Computed values

Formula; Space group; Case; Theory; Remark; Result; experiment
Ta2SrAs2O11; Cm; -; DFT-HSE06; -; "ρ 5.429 g/cc; average nearest-neighbor distance 1.793 Å; cell parameter a 9.231 Å; cell parameter along the b axis 5.445 Å; length of lattice vector c 9.891 Å; conventional-cell β 107.4 deg"; -
Al4Cu2Ag; R-3m; P = 8 GPa; DFT (LDA); -; D(E) averaged from about 0.2 eV below to about 0.2 eV above EF 0.270 states/eV per atom; -
IrUSi; Pnma; -; MACE-MPA-0 (machine-learned potential); -; cell volume per atom 17.9 Å³ per atom; -
CH3Cl3Sn; Pnma; P = 1 GPa; r2SCAN+D3(BJ); doubtful; hole effective mass (harmonic mean over directions) 1.274 mₑ; -
YLaSbP; R3m; -; DFT-HSE06; -; incompressibility 70 GPa; -
chalcopyrite CuBS2; -; +1.6% isotropic strain within the (100) plane; DFT-HSE06; -; computed band gap 2.89 eV; unstrained CuBS2 (I-42d): band gap 3.61 eV (powder, UV-Vis diffuse reflectance)
AgCsO2; Pmmm; -; TPSS; -; CBM effective mass 0.95 mₑ; -
PtRbO6I; P312; -; DFT-PBEsol; doubtful; hole effective mass (harmonic mean over directions) 6.984 mₑ; -